## SiSn (Cm), +1.5% uniaxial strain along [010]
r²SCAN results
lattice constant a: 14.02 Å
lattice constant b: 4.271 Å
lattice constant c: 5.985 Å
density: 4.498 g/cm³
mean distance to the nearest neighbour: 2.498 Å
shortest distance from Sn to its first shell of neighbours: 2.602 Å

## Ga$_2$Se$_2$Te, sheet, with the lattice vectors of Sb$_2$Se$_2$Te
revPBE results
remark: doubtful
work function: 5.11 eV

## CaF2-type CoSi$_2$, biaxial ε$_∥$ = -0.75%, (110) plane
PBEsol results
density of states within about 0.2 eV of the Fermi level: 0.337 states/eV per atom
mean Fermi velocity: 7.538 10⁵ m/s
energy relative to the unstrained cell: 1.566 meV/atom
mean in-plane stress, positive in tension: -2.660 GPa

## cotunnite (PbCl2) (Pnma), +2.25% biaxial strain in the (010) plane, other dimensions held
LDA results
remark: doubtful
mean electron mass: 1.06 m_e

## ordered Ba$_{0.5}$Ca$_{0.5}$TiO$_3$ (#225), biaxial ε$_∥$ = +1%, (110) plane
HSEsol results
calculated smallest direct gap: 3.196 eV

## LaAgTa2O7 (I-4m2), -1% uniaxial strain along [110]
PET-OMat-S (machine-learned potential) results
energy relative to the unstrained cell: 0.673 meV/atom
uniaxial stress, positive in tension: -1.440 GPa

## MnB$_2$ (#191), P = 20 GPa
PET-OMat-S (machine-learned potential) results
volume: 6.9 Å³/atom
observed: MnB2 (P6/mmm) at ambient pressure: volume = 7.92 Å³/atom (diffraction)

## VTa$_2$NbO$_8$ (#35), biaxial ε$_∥$ = +2%, (001) plane
LDA results
density of states within about 0.4 eV of the Fermi level: 0.432 states/eV per atom
spin polarisation near the Fermi level: 23.41 %
largest spin moment on one atom: 1.891 μB